Calculated properties

LDA run on Pb₂HfNbO₆ (space group Fm3̄m) finished: density of states within about 0.2 eV of the Fermi level = 0.400 states/eV per atom
HSE06 run on Cs2PbHfSe4 (space group P2/m) finished: volume = 32.2 Å³/atom
rSCAN run on TaW₅Mo₄ (space group P4/mmm), (001) biaxial strain, ε_∥ = +3%, ε_⊥ = 0 finished: reflectance at 589 nm = 57.44 %, refractive index at 589 nm = 3.722, extinction coefficient at 589 nm = 3.562, refractive index at 193 nm = 0.961, extinction coefficient at 193 nm = 3.051
PBEsol run on Ga₄AlSb₂As₃ (space group Imm2) finished: volume = 25.1 Å³/atom
MACE-MPA-0 (machine-learned potential) run on Ni₅Cu₃ (space group Cmmm) (remark: without LO-TO splitting) finished: top optical phonon = 259 cm-1
PBEsol run on MgTiO3 (space group Cmcm), on the lattice of MgSiO3 finished: transverse speed of sound in a polycrystal = 5.184 km/s, elastic Debye temperature = 859.5 K; vs expt.: unstrained MgTiO3 (R-3): Debye temperature = 687 K (from elastic constants, from the density and sound velocities measured by Liebermann); unstrained MgTiO3 (ilmenite structure, R-3): transverse speed of sound = 4.49 km/s (polycrystal)
BEEF-vdW run on Y₂Cu₂Al (space group Cmmm) finished: energy of formation = -0.36 eV/atom
r2SCAN+D3(BJ) run on carbon tetraiodide (CI₄) (space group I4̄2m), -0.8% strain applied along the [110] axis finished: calculated band gap = 1.13 eV
r²SCAN run on Hf3GaC2 (space group P63/mmc) finished: volume = 14.9 Å³/atom
r²SCAN run on Ba₃As₂S₈ (space group P3̄m1), (0001) biaxial strain, ε = -1.5% finished: strain normal to the (0001) plane = 0.473 %
optPBE-vdW run on AuCuS (space group Cmcm) finished: elastic Debye temperature = 176.9 K
HSE06 run on Sn₄Cd₂S₃Te₃ (space group Pm) finished: calculated band gap = 0.24 eV
SCAN run on MgSnSeTe (space group P3m1) (remark: doubtful: it includes the strain energy of another functional's geometry) finished: energy of formation = -0.57 eV/atom
BEEF-vdW run on V₂Rh (space group I4/mmm) finished: volume = 13.7 Å³/atom
TPSS run on Sr₄MgTe₅ (space group I4/mmm) (remark: doubtful: it includes the strain energy of another functional's geometry) finished: energy of formation = -1.61 eV/atom
OFR2 run on IrMn₇ (space group Fm3̄m) (remark: doubtful) finished: net moment = 0.55 μB/atom
PET-OMat-S (machine-learned potential) run on TiIr2Ga (space group I4/mmm), -1% uniaxial strain along [001] finished: volume = 14.6 Å³/atom
HSE06 run on Ag3Ga2BiSe6 (space group C2/m) (remark: doubtful: it includes the strain energy of another functional's geometry) finished: energy of formation = -0.35 eV/atom
WC run on TaCo (space group P4/nmm) (remark: doubtful: it includes the strain energy of another functional's geometry) finished: energy of formation = -0.08 eV/atom
r²SCAN run on RaMgSbH (space group P3m1), lattice parameters set to RaMgAsH values finished: hole mass (harmonic mean over directions) = 0.411 m_e, shear modulus (Hill average) = 30.89 GPa, Young's modulus (Hill average) = 79.09 GPa, elastic constant C11 = 124.9 GPa, elastic constant C12 = 52.70 GPa
PBEsol run on InMgSb (space group R3m) finished: density of states within about 0.2 eV of the Fermi level = 0.344 states/eV per atom
PBEsol run on Nb₈Al (space group I4/mmm) finished: elastic constant C33 = 244.2 GPa, elastic constant C44 = 45.27 GPa, Poisson's ratio (Hill average) = 0.411, longitudinal speed of sound in a polycrystal = 5.180 km/s, transverse speed of sound in a polycrystal = 2.015 km/s, elastic Debye temperature = 262.8 K
r²SCAN run on Ca2Ir4InGe3 (space group P-4m2), -3.6% uniaxial strain along [001] finished: lattice constant a = 4.273 Å, lattice constant c = 10.17 Å, density = 10.57 g/cm³, mean distance to the nearest neighbour = 2.612 Å, shortest distance from Ca to its first shell of neighbours = 3.238 Å, longest distance from Ca to its first shell of neighbours = 3.381 Å
r²SCAN run on In₂Al₂P₃Sb (space group R3m), (112̄0) biaxial strain, ε = -1% finished: strain normal to the (11-20) plane = 0.693 %